First-principles data

* Sn3S in Pmm2, +3% biaxial strain in the (001) plane, other dimensions held: MVS (remark: doubtful: the k-mesh, or the interpolation on it, may be too coarse) density of electronic states g(E) within roughly 0.2 eV on either side of the Fermi level 0.310 states/eV per atom, mean Fermi velocity ⟨v_F⟩ 8.565 10⁵ m/s
* Zr2MoC2 in P-6m2, on the lattice of Ti2MoC2: r2SCAN density of electronic states g(E) within roughly 0.2 eV on either side of the Fermi level 0.272 states/eV per atom
* Y3Au2Ag3 in P-62m, +3% uniaxial strain along [11-20]: MS-PBEl density of electronic states g(E) within roughly 0.2 eV on either side of the Fermi level 0.541 states/eV per atom
* PtPdAuGa in P4mm: HSEsol density of electronic states g(E) within roughly 0.2 eV on either side of the Fermi level 0.225 states/eV per atom, mean Fermi velocity ⟨v_F⟩ 10.47 10⁵ m/s
* La2PdPtGe2N2 in P-4m2, +1.6% uniaxial strain along [110]: LAK density of electronic states g(E) within roughly 0.2 eV on either side of the Fermi level 0.385 states/eV per atom
* VRh7 in P-6m2, lattice parameters set to VCo7 values: PBEsol density of electronic states g(E) within roughly 0.2 eV on either side of the Fermi level 0.788 states/eV per atom, G_Hill 297.9 GPa, VRH-averaged elastic modulus E 799.2 GPa, elastic stiffness coefficient c11 1297 GPa, elastic stiffness coefficient c12 636.0 GPa, elastic stiffness coefficient c13 571.0 GPa
* MgPt4Zn3 in I4/mmm, biaxially strained by +2.4% in the (100) plane: r2SCAN density of electronic states g(E) within roughly 0.2 eV on either side of the Fermi level 0.228 states/eV per atom, strain energy 10.42 meV atom⁻¹, average in-plane stress (tensile positive) 4.589 GPa
* Ti5Co4Al in P4/mmm, -3% biaxial strain in the (110) plane, other dimensions held: PBEsol (remark: doubtful) density of electronic states g(E) within roughly 0.2 eV on either side of the Fermi level 1.081 states/eV per atom, spin polarization around the Fermi energy 5.79 %, strain energy 30.63 meV atom⁻¹
* MnIrO4 in P2/m, biaxially strained by -1% in the (100) plane: r2SCAN+rVV10 (remark: doubtful) density of electronic states g(E) within roughly 0.2 eV on either side of the Fermi level 0.347 states/eV per atom, spin polarization around the Fermi energy 77.40 %, maximum atom-resolved spin moment 2.796 μ_B, strain energy 2.552 meV atom⁻¹, average in-plane stress (tensile positive) -3.647 GPa
* PuGa2 in P6/mmm, biaxially strained by +1.5% in the (11-20) plane: WC density of electronic states g(E) within roughly 0.2 eV on either side of the Fermi level 1.928 states/eV per atom, mean Fermi velocity ⟨v_F⟩ 1.463 10⁵ m/s, spin polarization around the Fermi energy 69.05 %, maximum atom-resolved spin moment 4.990 μ_B
* B2 CoGa in Pm-3m: BLYP density of electronic states g(E) within roughly 0.2 eV on either side of the Fermi level 0.816 states/eV per atom, mean Fermi velocity ⟨v_F⟩ 2.451 10⁵ m/s
* Mn5In in Cmmm: LDA density of electronic states g(E) within roughly 0.2 eV on either side of the Fermi level 1.019 states/eV per atom, spin polarization around the Fermi energy 5.47 %, maximum atom-resolved spin moment 2.857 μ_B
* PdAl in Cmcm: SG4 density of electronic states g(E) within roughly 0.2 eV on either side of the Fermi level 0.374 states/eV per atom, mean Fermi velocity ⟨v_F⟩ 7.828 10⁵ m/s
* Ir3AgCu4 in Cm, biaxially strained by -1% in the (001) plane: PBEsol density of electronic states g(E) within roughly 0.2 eV on either side of the Fermi level 1.045 states/eV per atom, strain energy 2.560 meV atom⁻¹, average in-plane stress (tensile positive) -3.245 GPa
* UAu2Si2 in P4/nmm: HSE06 (remark: not the ground state) density of electronic states g(E) within roughly 0.2 eV on either side of the Fermi level 0.346 states/eV per atom, spin polarization around the Fermi energy 37.93 %, maximum atom-resolved spin moment 2.265 μ_B; vs experiment: UAu2Si2 (I4/mmm): ordered moment = 0.9 μB (for U, give or take 0.1, in an up-up-down pattern of equal moments, at 2 K, by neutron diffraction and magnetisation, on a single crystal)
* FeAlSn in I4mm, biaxially strained by +0.75% in the (001) plane: SOGGA11 density of electronic states g(E) within roughly 0.2 eV on either side of the Fermi level 0.221 states/eV per atom, mean Fermi velocity ⟨v_F⟩ 5.357 10⁵ m/s, spin polarization around the Fermi energy 89.24 %, maximum atom-resolved spin moment 1.202 μ_B, strain energy 0.335 meV atom⁻¹, average in-plane stress (tensile positive) 0.702 GPa
* La3BiSe2 in P-3m1, under 1 GPa pressure: r2SCAN density of electronic states g(E) within roughly 0.2 eV on either side of the Fermi level 0.472 states/eV per atom
* Ru3AgCu4 in P2/m, lattice parameters set to Co3AgCu4 values: r2SCAN density of electronic states g(E) within roughly 0.2 eV on either side of the Fermi level 0.843 states/eV per atom
* TiNbSb in I4/mmm: vdW-DF3-opt1 density of electronic states g(E) within roughly 0.2 eV on either side of the Fermi level 0.739 states/eV per atom
* ZrNi2Si2 in I4/mmm, biaxially strained by -1% in the (001) plane: vdW-DF density of electronic states g(E) within roughly 0.2 eV on either side of the Fermi level 0.614 states/eV per atom
* Mn3N2 in I4/mmm: LDA (remark: not the ground state) density of electronic states g(E) within roughly 0.2 eV on either side of the Fermi level 0.840 states/eV per atom, spin polarization around the Fermi energy -2.88 %, maximum atom-resolved spin moment 2.514 μ_B, MCA energy (positive for easy-axis anisotropy) -0.156 meV atom⁻¹, magnetocrystalline anisotropy energy per unit volume (positive values favor an easy axis) -2.696 MJ/m³, orbital magnetic moment μ_L of the most magnetic species 0.006 μ_B; vs experiment: ordered moment = 3.4 μB (for Mn, 11 K, neutron powder diffraction)
* Al4NP2Sb in P3m1: r2SCAN+rVV10 density of electronic states g(E) within roughly 0.2 eV on either side of the Fermi level 0.085 states/eV per atom
* Li7Cu in Fm-3m: r2SCAN density of electronic states g(E) within roughly 0.2 eV on either side of the Fermi level 0.407 states/eV per atom
* BaSbAs2 in C2/m, under 1 GPa pressure: WC density of electronic states g(E) within roughly 0.2 eV on either side of the Fermi level 0.113 states/eV per atom
* YGe2 in Cmcm, lattice parameters set to YSi2 values: AM05 density of electronic states g(E) within roughly 0.2 eV on either side of the Fermi level 0.420 states/eV per atom
* Au3Ag7 in C2/m: r2SCAN+D3(BJ)-ATM density of electronic states g(E) within roughly 0.2 eV on either side of the Fermi level 0.246 states/eV per atom
* TaSn2S6 in R-3: r2SCAN density of electronic states g(E) within roughly 0.2 eV on either side of the Fermi level 0.222 states/eV per atom
* Ru4NiAl5 in C2/m, -1.5% uniaxial strain along [010]: r2SCAN density of electronic states g(E) within roughly 0.2 eV on either side of the Fermi level 0.436 states/eV per atom, strain energy 2.925 meV atom⁻¹, applied uniaxial stress (σ > 0 for tension) -4.813 GPa
* Ag2CuS2 in P2_1/c: PBEsol density of electronic states g(E) within roughly 0.2 eV on either side of the Fermi level 0.380 states/eV per atom
* V2Co3Cu in Amm2: PBEsol density of electronic states g(E) within roughly 0.2 eV on either side of the Fermi level 0.785 states/eV per atom, spin polarization around the Fermi energy -30.34 %, maximum atom-resolved spin moment 0.931 μ_B
* body-centered cubic W, -0.75% uniaxial strain parallel to [111]: SCAN+rVV10 density of electronic states g(E) within roughly 0.2 eV on either side of the Fermi level 0.421 states/eV per atom, mean Fermi velocity ⟨v_F⟩ 8.753 10⁵ m/s, strain energy 1.589 meV atom⁻¹, applied uniaxial stress (σ > 0 for tension) -3.225 GPa
* Pt2AgNiSi4 in Pm: BLYP density of electronic states g(E) within roughly 0.2 eV on either side of the Fermi level 0.321 states/eV per atom